With mBEEF, we obtain for MgGa2GeN4 (Pm) a volume per atom of 11.5 Å^3/atom.
Calculations on HfIr2Si2 (hafnium iridium silicide) (I4/mmm) with LDA yield a volume per atom of 15.0 Å^3/atom.
With r2SCAN, we obtain for GaIn2BP4 (Amm2) a volume per atom of 20.4 Å^3/atom.
Calculations on HfZr2C2 (hafnium zirconium carbide) (C2/m) with PBEsol (remark: doubtful: it relaxed to a cell whose proportions differ from the given one's by over 8%) yield a volume per atom of 15.0 Å^3/atom.
Calculations on Bi5SbWO12 (P1) with CHGNet 0.3.0 (machine-learned potential) yield a volume per atom of 15.9 Å^3/atom.
With r2SCAN, we obtain for GaAl2PAs2 (P3m1) (at 2 gigapascals) a volume per atom of 21.5 Å^3/atom.
Calculations on Ge3SnO8 (P2/m) with PET-OMAD-S (machine-learned potential) yield a volume per atom of 10.1 Å^3/atom.
Calculations on YTaN2O (Ima2) with r2SCAN-L yield a volume per atom of 12.4 Å^3/atom.
Calculations on LaTi2Ni (P4/mmm) with PBEsol yield a volume per atom of 18.1 Å^3/atom.
Calculations on FrBiCl6 (francium bismuth chloride) (R-3) with PBEsol yield a volume per atom of 31.5 Å^3/atom.
With LDA, we obtain for AsSBr (P-1) (at 2 gigapascals) a volume per atom of 22.3 Å^3/atom.
With PBEsol, we obtain for the In-Ga-Bi compound InGaBi2 (P3m1) a volume per atom of 34.9 Å^3/atom.
With SevenNet-l3i5 (machine-learned potential), we obtain for the Mg-Y-Pd-Ag compound MgYPdAg (F-43m) a volume per atom of 20.4 Å^3/atom.
Calculations on BaAl2O4 (P6322) (+1.5% uniaxial strain along [0001]) with HSE06 yield a volume per atom of 15.0 Å^3/atom. In experiments on unstrained BaAl2O4 (P6322), the volume is 14.82 Å³/atom (diffraction).
With PET-OMat-S (machine-learned potential), we obtain for the Pd-Rh compound PdRh2 (P-3m1) a volume per atom of 14.4 Å^3/atom.
With HSE06, we obtain for Tl3In2I5 (thallium indium iodide) (C2/m) a volume per atom of 44.3 Å^3/atom.